formula	space group	case	functional	remark	calculated minimum direct energy gap [eV]	measured
3C-SiC	F-43m	(110) surface, 4.6 Å film, hydrogen-capped	PBE	-	2.856	bulk SiC (3C, F-43m): smallest direct gap 6.0 eV (298 K)
2H-gallium(II) sulfide	-	nanosheet, N = 4 layers	r²SCAN+D3(BJ)	-	2.328	bulk GaS (hexagonal layered, P63/mmc): smallest direct gap 3.1 eV
B3N2As (100) surface	#44	d_slab = 4.3 Å	PBE	-	0.475	-
Zn3S2Se	Imm2	(010) surface, 17.3 Å film	PBEsol+D3(BJ)	-	1.822	-
TiSiO4	Cmmm	(010) surface, 6.2 Å film	PBE+U	-	1.946	-
c-boron phosphide (110) surface	-	d_slab = 11.3 Å	PBEsol	-	1.028	BP (F-43m): smallest direct gap 4.25 eV (film, photo- and electroreflectance)
zincblende zinc telluride (110) surface	-	d_slab = 4.4 Å	GLLB-SC	-	3.581	bulk ZnTe (sphalerite, F-43m): band gap 2.25 eV (at Γ)
AlGaNAs (11-20) surface	#160	d_slab = 7.1 Å	PBEsol	-	0.773	-
PdPtS2	-	(100) film, about 9 Å thick ({101} on the underlying tetragonal axes)	PBE	-	0.392	-
anatase-type tin dioxide (001) surface	-	d_slab = 5.2 Å	HSE06	doubtful: the step to a band edge, which was taken from another method's bands, may not hold here	0.906	bulk SnO2 (rutile, P42/mnm): band gap 3.7 eV (0 K)
K2NiF4-type barium orthoplumbate (001) surface	-	d_slab = 19.9 Å	LDA	-	1.402	-
zircon-type YAsO4	I41/amd	(110) surface, 5.0 Å film	HSE06@PBE	-	5.500	-
ScTlS2	P63/mmc	-	HSE06	-	2.707	-
α-germanium selenide	-	-	HSE06@PBE	-	1.363	smallest direct gap 1.15 eV (single crystal, room-temperature absorption)
SiGeO4	#109	-	HSE06@PBE	-	5.125	-
AlInO3	P63/mmc	-	HSE06@PBE	-	4.355	-
TiAg2BaS4 (010) surface	#23	d_slab = 10.5 Å	rev-vdW-DF2	-	0.790	-
AlYO3	P3m1	(11-20) surface, 6.6 Å film	PBEsol	-	3.648	-
Ga5P4As	Cm	(010) surface, 5.9 Å film	PBE	-	0.816	GaP0.8As0.2 (alloy, F-43m): smallest direct gap 2.44 eV (polycrystal, 1e+17 carriers per cm³, 300 K, electroreflectance)
ScSb3Se2Te4	#6	nanosheet, 1 monolayer	PBE+D3(BJ)	-	1.041	-
GaInSe2	#156	nanosheet, N = 3 layers	HSE06+D3(BJ)	-	1.592	-
rutile (titanium dioxide)	-	(100)-oriented surface, d_slab = 4.6 Å	r2SCAN	-	3.701	bulk TiO2 (rutile, P42/mnm): smallest direct gap 3.2 eV
GeSiCSn (11-20) surface	#156	d_slab = 3.7 Å	LDA	-	0.713	-
Al2Ga3As5 (100) surface	#44	d_slab = 8.1 Å	PBE0@PBE	-	2.411	Al0.40Ga0.60As (alloy, F-43m): band gap 1.92 eV (film, 296 K, band-edge photoluminescence peak energy, composition by AES)